- magnesium plumbide (Fm-3m), ε_[001] = -3%, uniaxial: DFT (PBEsol) mass per unit volume 5.401 g/cm^3, average nearest-neighbor distance 2.946 angstrom, min. Mg–1NN distance 2.946 angstrom, longest center-to-vertex distance in the Mg coordination polyhedron 2.946 angstrom, average Poisson strain 0.915 % [measured: unstrained Mg2Pb (antifluorite, Fm-3m): density = 5.1 g/cm³]
- GeRuSi (F-43m): DFT (PBEsol) mass per unit volume 7.040 g/cm^3, average nearest-neighbor distance 2.491 angstrom, lattice parameter along the a axis 5.753 angstrom, mean distance between the germanium site and the 4 closest atoms 2.491 angstrom
- Y3LaO6 (R3): DFT (PBE) mass per unit volume 5.424 g/cm^3, average nearest-neighbor distance 2.257 angstrom, lattice parameter along the a axis 5.903 angstrom, lattice constant c 15.27 angstrom, mean distance between the lanthanum site and the 6 closest atoms 2.472 angstrom
- CdZnTe2 (R3m): DFT (PBEsol) mass per unit volume 5.797 g/cm^3, average nearest-neighbor distance 2.677 angstrom, lattice parameter along the a axis 4.432 angstrom, lattice constant c 21.87 angstrom, mean distance between the tellurium site and the 4 closest atoms 2.723 angstrom
- Hf3ZrS8 (Immm): DFT (PBE) mass per unit volume 5.328 g/cm^3, average nearest-neighbor distance 2.514 angstrom, lattice parameter along the a axis 7.409 angstrom, length of lattice vector b 8.617 angstrom, lattice constant c 8.622 angstrom, mean distance between the sulfur site and the 3 closest atoms 2.547 angstrom
- cubic perovskite magnesium titanate: DFT (PBE) mass per unit volume 3.535 g/cm^3, average nearest-neighbor distance 2.077 angstrom, lattice parameter along the a axis 3.836 angstrom, mean distance between the magnesium site and the 12 closest atoms 2.712 angstrom [measured: MgTiO3 (hexagonal, R-3): density = 3.85 g/cm³ (298 K)]
- BaTaAu4Al4 (P4mm): DFT (PBE) mass per unit volume 9.962 g/cm^3, average nearest-neighbor distance 2.665 angstrom, lattice parameter along the a axis 4.326 angstrom, lattice constant c 10.81 angstrom, mean distance between the tantalum site and the 16 closest atoms 3.277 angstrom
- HfO2 (P42/nmc): DFT (PBEsol) mass per unit volume 10.80 g/cm^3, average nearest-neighbor distance 2.057 angstrom, lattice parameter along the a axis 3.552 angstrom, lattice constant c 5.131 angstrom, smallest separation between any hafnium atom and another atom 2.057 angstrom [measured: HfO2 (phase not stated): density = 10.2 g/cm³]
- CsGaOSe (Pmm2): DFT (PBEsol) mass per unit volume 4.980 g/cm^3, average nearest-neighbor distance 2.284 angstrom, lattice parameter along the a axis 3.402 angstrom, length of lattice vector b 4.028 angstrom, lattice constant c 7.242 angstrom, mean distance between the cesium site and the 2 closest atoms 2.796 angstrom
- SnGePb12 (R3m): DFT (PBEsol) mass per unit volume 8.075 g/cm^3, average nearest-neighbor distance 2.917 angstrom, lattice parameter along the a axis 4.799 angstrom, lattice constant c 82.84 angstrom, mean distance between the lead site and the 4 closest atoms 2.959 angstrom
- rock-salt YSb (Fm-3m): DFT (PBEsol) mass per unit volume 6.107 g/cm^3, average nearest-neighbor distance 3.060 angstrom, lattice parameter along the a axis 6.119 angstrom, mean distance between the antimony site and the 6 closest atoms 3.060 angstrom [measured: density = 5.97 g/cm³ (298 K), a = 6.163 Å (rock salt, powder XRD refinement)]
- NiSb (Fm-3m): DFT (PBE) mass per unit volume 8.254 g/cm^3, average nearest-neighbor distance 2.628 angstrom, lattice parameter along the a axis 5.256 angstrom, smallest separation between any nickel atom and another atom 2.628 angstrom [measured: NiSb (hexagonal, P63/mmc): density = 8.23 g/cm³]
- W3Nb (Cmmm): DFT (PBEsol) mass per unit volume 16.64 g/cm^3, average nearest-neighbor distance 2.726 angstrom, lattice parameter along the a axis 3.173 angstrom, length of lattice vector b 4.495 angstrom, lattice constant c 9.016 angstrom, mean distance between the niobium site and the 8 closest atoms 2.773 angstrom
- Li4Cl3Br (P4/mmm): DFT (PBEsol) mass per unit volume 2.489 g/cm^3, average nearest-neighbor distance 2.844 angstrom, lattice parameter along the a axis 3.295 angstrom, lattice constant c 13.16 angstrom, mean first-shell distance at the Li site 2.977 angstrom
- BiMn2ScO6 (R3): DFT (PBE) mass per unit volume 6.438 g/cm^3, average nearest-neighbor distance 2.043 angstrom, lattice parameter along the a axis 5.391 angstrom, lattice constant c 14.14 angstrom, mean distance between the scandium site and the 3 closest atoms 2.133 angstrom
- Cd2HfSnO6 (R3): DFT (PBE) mass per unit volume 7.592 g/cm^3, average nearest-neighbor distance 2.122 angstrom, lattice parameter along the a axis 5.640 angstrom, lattice constant c 14.72 angstrom, mean distance between the tin site and the 6 closest atoms 2.116 angstrom
- MnNi3Al2 (I4/mmm), I4/mmm order with 56% unlike pairs: DFT (PBEsol) mass per unit volume 6.733 g/cm^3, average nearest-neighbor distance 2.466 angstrom, lattice parameter along the a axis 4.028 angstrom, lattice constant c 17.32 angstrom
- Cs2MoZnF6 (Fm-3m): DFT (PBE) mass per unit volume 3.752 g/cm^3, average nearest-neighbor distance 2.382 angstrom, lattice parameter along the a axis 9.858 angstrom, mean distance between the zinc site and the 6 closest atoms 2.953 angstrom
- Hf4TiO10 (C2/m): DFT (PBEsol) mass per unit volume 9.930 g/cm^3, average nearest-neighbor distance 2.122 angstrom, lattice parameter along the a axis 11.66 angstrom, length of lattice vector b 3.529 angstrom, lattice constant c 8.595 angstrom, conventional unit-cell parameter β 119.4 deg
- Nb3Mo2N5 (C2/m): DFT (PBE) mass per unit volume 8.464 g/cm^3, average nearest-neighbor distance 2.138 angstrom, lattice parameter along the a axis 9.831 angstrom, length of lattice vector b 4.334 angstrom, lattice constant c 6.924 angstrom, conventional unit-cell parameter β 134.0 deg
- Pb2HfSnO6 (P4/mmm): DFT (PBEsol) mass per unit volume 9.792 g/cm^3, average nearest-neighbor distance 2.207 angstrom, lattice parameter along the a axis 4.103 angstrom, lattice constant c 8.133 angstrom, mean distance between the hafnium site and the 6 closest atoms 2.049 angstrom
- AlGa3N2AsP (Cm): DFT (PBE) mass per unit volume 4.771 g/cm^3, average nearest-neighbor distance 2.090 angstrom, lattice parameter along the a axis 11.84 angstrom, length of lattice vector b 3.563 angstrom, lattice constant c 6.219 angstrom, conventional unit-cell parameter β 101.0 deg
- manganese selenide (P6_3/mmc): DFT (PBEsol) mass per unit volume 6.293 g/cm^3, average nearest-neighbor distance 2.605 angstrom, lattice parameter along the a axis 3.677 angstrom, mean distance between the selenium site and the 6 closest atoms 2.605 angstrom [measured: a = 3.87, c = 6.3 Å (NiAs type, powder, 4.2 K, neutron diffraction); MnSe (cubic, Fm-3m): density = 5.45 g/cm³ (298 K)]
- MnVS2Se2 (P-6m2): PBE+D3(BJ) (remark: not the ground state) mass per unit volume 5.249 g/cm^3, average nearest-neighbor distance 2.372 angstrom, lattice parameter along the a axis 3.180 angstrom, lattice constant c 11.85 angstrom, mean distance between the manganese site and the 6 closest atoms 2.292 angstrom
- WS2 (P63/mmc), at 3 GPa: rev-vdW-DF2 mass per unit volume 8.036 g/cm^3, average nearest-neighbor distance 2.407 angstrom, smallest separation between any tungsten atom and another atom 2.407 angstrom [measured: WS2 (tungstenite, hexagonal, P63/mmc) at ambient pressure: density = 7.5 g/cm³ (283 K)]
- HfCrC (Pnma): DFT (PBE) mass per unit volume 10.04 g/cm^3, average nearest-neighbor distance 2.068 angstrom, lattice parameter along the a axis 9.438 angstrom, length of lattice vector b 3.086 angstrom, lattice constant c 5.507 angstrom, mean distance between the chromium site and the 3 closest atoms 1.967 angstrom
- NbTaSeTe3 (P3m1): rev-vdW-DF2 mass per unit volume 7.912 g/cm^3, average nearest-neighbor distance 2.739 angstrom, lattice parameter along the a axis 3.614 angstrom, lattice constant c 13.65 angstrom, mean distance between the niobium site and the 6 closest atoms 2.717 angstrom
- Y2Sc3BN6 (P3m1): DFT (PBEsol) mass per unit volume 5.028 g/cm^3, average nearest-neighbor distance 2.208 angstrom, lattice parameter along the a axis 3.197 angstrom, lattice constant c 15.20 angstrom, mean distance between the boron site and the 6 closest atoms 2.059 angstrom
- Ge2Al2Se5 (P-3m1): rVV10 mass per unit volume 4.789 g/cm^3, average nearest-neighbor distance 2.689 angstrom, lattice parameter along the a axis 3.858 angstrom, lattice constant c 15.98 angstrom, mean first-shell distance at the Se site 2.751 angstrom
- β-silicon nitride, initial structure: P63/m: DFT (PBE) mass per unit volume 3.130 g/cm^3, average nearest-neighbor distance 1.745 angstrom, lattice parameter along the a axis 7.664 angstrom, lattice constant c 2.926 angstrom, smallest separation between any silicon atom and another atom 1.743 angstrom [measured: density = 3.2 g/cm³ (β, whisker), a = 7.595, c = 2.902 Å (β, X-ray diffraction)]
- In2NSb (R-3m): DFT (PBE) mass per unit volume 7.288 g/cm^3, average nearest-neighbor distance 2.647 angstrom, lattice parameter along the a axis 3.405 angstrom, lattice constant c 24.87 angstrom, mean distance between the nitrogen site and the 6 closest atoms 2.396 angstrom
- NaPtInPb (F-43m): DFT (PBEsol) mass per unit volume 11.05 g/cm^3, average nearest-neighbor distance 2.976 angstrom, lattice parameter along the a axis 6.873 angstrom, mean distance between the sodium site and the 8 closest atoms 2.976 angstrom